formula & symmetry & system & observed & method & result \\
\hline
PtGeTe & Pca2$_1$, No. 29 & - & - & r2SCAN & volume 21 Å³/atom \\
(PCl$_4$)(Cl$_2$)(Br$_3$) & P1, No. 1 & - & - & r²SCAN+D4 & E$_f$ -0.5 eV per atom \\
V5O4(PO4)2 & P1 & - & - & r2SCAN & volume 10 Å³/atom \\
Li$_4$VI$_6$F & Cm, No. 8 & - & - & a test of r²SCAN+U+rVV10's magnetic order (no splitting calculated) & HSE06 mean altermagnetic band splitting 0.000 eV \\
Ti4Be3Si3 & Amm2 & - & - & r2SCAN & volume 13 Å³/atom \\
CdI2-type SiS2 & P-3m1 & - & - & HSE06 & theoretical band gap 2.2 eV \\
BeB$_2$O$_4$ & Cc, No. 9 & - & - & r2SCAN & bulk modulus B 250 GPa \\
YScSe$_3$ & P2/m, No. 10 & - & - & r²SCAN+rVV10 & E$_f$ -2.1 eV per atom \\
TlSbP$_2$Se$_6$ & R3, No. 146 & - & TlSbP2Se6 (P21): band gap 1.68 eV (powder, diffuse reflectance) & HSE06 & theoretical band gap 1.3 eV \\
PbSiF$_6$ & R$\bar{3}$m, No. 166 & - & - & r2SCAN & density 6.01 g cm⁻³; cohesive energy 4.75 eV per atom \\
La$_2$CoCu$_3$Si$_4$ & P4$_2$/nnm, No. 134 & - & - & r2SCAN & volume 17 Å³/atom \\
MgSiSe$_3$ & C2/m, No. 12 & - & - & HSE06 & theoretical band gap 2.9 eV \\
Fe$_6$CdGe$_6$ & P6/mmm, No. 191 & - & - & r2SCAN & density 7.97 g cm⁻³; cohesive energy 3.97 eV per atom; density of states at the Fermi level 0.287 per eV per atom \\
B$_3$O$_3$N & P6$_3$/m, No. 176 & - & - & PBE & density 3.22 g cm⁻³; formation energy with respect to competing phases 226 meV/atom; cohesive energy 6.59 eV per atom \\
Y$_5$U$_2$O$_{12}$ & P1, No. 1 & - & - & r²SCAN+U & theoretical direct band gap 1.70 eV \\
Nb$_5$GaSn$_2$ & I4/mcm, No. 140 & - & - & r2SCAN & magnetic moment 0.0 μB/atom \\
U$_2$Se$_4$S & P4$_2$/nmc, No. 137 & - & - & r2SCAN & density 8.57 g cm⁻³; formation energy with respect to competing phases 68 meV/atom; cohesive energy 4.82 eV per atom; density of states at the Fermi level 0.97 per eV per atom \\
Tl$_2$Cd$_3$(CN$_2$)$_4$ & C2/m, No. 12 & - & - & HSE06 & theoretical direct band gap 2.62 eV \\
Li$_2$NiCoO$_4$ & P$\bar{1}$, No. 2 & - & - & r2SCAN & magnetic moment 0.2 μB/atom \\
BaCu$_2$Te$_2$ & Pnma, No. 62 & - & - & HSE06 & theoretical direct band gap 1.29 eV \\
LuInF$_6$ & Fm$\bar{3}$m, No. 225 & - & - & PBE0 & theoretical band gap 8.7 eV \\
Fe3Co4Ga & Im-3m & - & - & r2SCAN & density 8.56 g cm⁻³; formation energy with respect to competing phases 20 meV/atom; cohesive energy 4.69 eV per atom; density of states at the Fermi level 0.18 per eV per atom \\
LaICl & C2/m, No. 12 & - & - & r2SCAN & E$_f$ -2.0 eV per atom \\
KSrCoF$_6$ & C2/m, No. 12 & element: Co & - & r²SCAN+U+V (U and V by linear response) & r2SCAN+U+V max. site moment 0.00 Bohr magnetons \\
SrCuF$_5$ & C2/c, No. 15 & - & - & r2SCAN & maximal altermagnetic spin-splitting energy 0.11 eV; mean altermagnetic band splitting 0.021 eV; altermagnetic (AM) stabilisation energy ΔE = min(E$_{non}$-AM) − min(E$_{AM}$) 0.1 meV per magnetic atom \\
BeF$_2$ & P4$_1$22, No. 91 & - & BeF2 (phase not stated): formation enthalpy -1026.8 kJ/mol (298 K) & r2SCAN & E$_f$ -3.5 eV per atom \\
Na$_2$LiYBi$_2$ & P$\bar{4}$m2, No. 115 & - & - & r²SCAN+rVV10 & magnetic moment 0.0 μB/atom \\
Be$_2$B$_2$O$_5$ & C2/c, No. 15 & - & - & r2SCAN & volume 9 Å³/atom \\
CaO & P4$_2$/mnm, No. 136 & - & CaO (cubic, Fm-3m): density 3300 kg/m³ (293 K) & r2SCAN & density 2.54 g cm⁻³; formation energy with respect to competing phases 223 meV/atom \\
SrCaTi2N4 & P4/nmm & - & - & r2SCAN & density 4.15 g cm⁻³; cohesive energy 5.67 eV per atom \\
LiMn$_3$CrO$_8$ & R3m, No. 160 & - & - & r2SCAN & site magnetic moment (max.) 2.52 Bohr magnetons; net magnetization 0.00 T; energy change from FM to the most stable non-FM ordering -9 meV per magnetic atom \\
MnFeTi2O6 & P1 & - & - & r²SCAN+U & site magnetic moment (max.) 4.13 Bohr magnetons; net magnetization 0.00 T; energy change from FM to the most stable non-FM ordering -13 meV per magnetic atom \\